Computed values

1. double perovskite La2MgTiO6: DFT (r2SCAN) density 6.06 g/cc, E_hull (compound itself excluded from the hull) -29 meV/atom, atomisation energy per atom 6.70 eV/atom
2. Mg6WN8Se (space group Pm, No. 6): time-dependent r2SCAN TDDFT principal electron energy-loss peak position 19.6 eV
3. BaCaCrF7 (barium calcium chromium fluoride) (space group P21/c, No. 14): r2SCAN+U (remark: the magnetic order is undecided) net spin moment 0.30 μB/atom
4. CsBa2Bi2O7 (space group I4mm): DFT (r2SCAN) density 7.36 g/cc, E_hull (compound itself excluded from the hull) 8 meV/atom, atomisation energy per atom 4.30 eV/atom, N(E_F) 0.10 per eV per atom
5. sudburyite (PdSb): DFT (r2SCAN) mean atomic volume 20.7 A^3/atom [lab value: volume = 20.10 Å³/atom (diffraction)]
6. Sr2Mo3O8 (strontium molybdenum oxide) (space group P63mc, No. 186), (10-11)-oriented surface: r2SCAN+U (remark: may be polar) specific surface energy 1.24 J m-2
7. chalcopyrite MgSnP2: phonons at Γ and the response to a field (r2SCAN+rVV10) static dielectric constant ε_s (AMSET input) 10.6, ħω_po 43 meV
8. LiGdCu6O8 (lithium gadolinium copper oxide) (space group P2/m, No. 10): r2SCAN+U net spin moment 0.00 μB/atom
9. Sc2N (scandium nitride) (space group Fd-3m, No. 227), (100)-oriented surface: DFT (r2SCAN) specific surface energy 1.29 J m-2
10. Y3C2 (yttrium carbide) (space group P-3m1, No. 164): vdW-DF-cx heat of formation -0.38 eV/atom
11. Cr4SiSe8 (space group F-43m): r2SCAN+U mean atomic volume 22.0 A^3/atom
12. Mg5ZnO6 (magnesium zinc oxide) (space group C2/m, No. 12), (10-1)-oriented surface: r2SCAN+U specific surface energy 1.04 J m-2